Computed values

[PBEsol] Ba2Hf3O9Sr in No. 65: volume = 14.3 Å³/atom
[CHGNet 0.3.0 (machine-learned potential)] Ti11VO24 in Pmm2: volume = 12.9 Å³/atom
[r2SCAN] CaF2-type NiSi2: volume = 13.1 Å³/atom; vs experiment: volume = 13.17 Å³/atom (diffraction)
[PBE] CuNaO in No. 139, -4.5% biaxial strain in the (100) plane: volume = 14.8 Å³/atom; vs experiment: unstrained CuNaO (I4/mmm): volume = 15.27 Å³/atom (diffraction)
[r2SCAN] rutile VO2 in P42/mnm: volume = 9.7 Å³/atom; vs experiment: volume = 9.77 Å³/atom (diffraction)
[rev-vdW-DF2] orthorhombic F2Sn: volume = 17.3 Å³/atom; vs experiment: volume = 18.11 Å³/atom (diffraction)
[rSCAN] Ba2N in R-3m, at 2 GPa: volume = 32.6 Å³/atom; vs experiment: Ba2N (R-3m) at ambient pressure: volume = 35.03 Å³/atom (293 K, diffraction)
[LDA] GeNi4Si3 in No. 38, +0.75% biaxial strain in the (001) plane: volume = 11.5 Å³/atom
[PBE] ClRb in No. 221, +3.6% uniaxial strain along [110]: volume = 32.5 Å³/atom; vs experiment: unstrained ClRb (Fm-3m): volume = 35.63 Å³/atom (diffraction)
[GFN1-xTB (tight binding)] Sn3Ge4Si5 in P3m1: volume = 25.3 Å³/atom
[PBE] TiO2(B) in C2/m: volume = 12.2 Å³/atom; vs experiment: TiO2 (P42/mnm): volume = 10.38 Å³/atom (diffraction)
[PBE+D3(BJ)] ReS3SeSn in No. 156, +1.5% biaxial strain in the (0001) plane: volume = 20.7 Å³/atom
[PBE] F4Ge3P4Zn3 in No. 44, at 6 GPa: volume = 15.6 Å³/atom
[PET-OMat-S (machine-learned potential)] AsNa in No. 19, at 2 GPa: volume = 23.1 Å³/atom
[PET-OMAD-S (machine-learned potential)] Ba4Hf2ZrTiO12 in I4mm (remark: doubtful): volume = 13.9 Å³/atom
[MACE-MPA-0 (machine-learned potential)] Mo5W2 in No. 12, at 7.5 GPa: volume = 15.4 Å³/atom
[MACE-MPA-0 (machine-learned potential)] CN2Zr3 in No. 164, +1.5% uniaxial strain along [1-100]: volume = 12.6 Å³/atom
[PBEsol] HfZrTi2N4 in Pmmm, +1.6% biaxial strain in the (010) plane: volume = 10.9 Å³/atom
[PET-MAD-S 1.6 (machine-learned potential)] As2Ga3In3N4 in No. 156, +2.25% uniaxial strain along [0001]: volume = 17.0 Å³/atom
[r2SCAN] Lu3Ru2 in No. 176: volume = 22.0 Å³/atom
[LDA] alpha-cristobalite O2Si: volume = 11.9 Å³/atom; vs experiment: volume = 14.11 Å³/atom (10 K, diffraction)
[PBEsol] hexagonal GaP: volume = 20.1 Å³/atom; vs experiment: GaP (F-43m): volume = 20.24 Å³/atom (diffraction)
[PBEsol] defect chalcopyrite HgGa2S4 in I-4, +2% uniaxial strain along [001]: volume = 22.3 Å³/atom; vs experiment: unstrained HgGa2S4 (I-4): volume = 22.21 Å³/atom (diffraction)
[PBEsol] LaO12Sr3Ta3 in No. 160: volume = 13.0 Å³/atom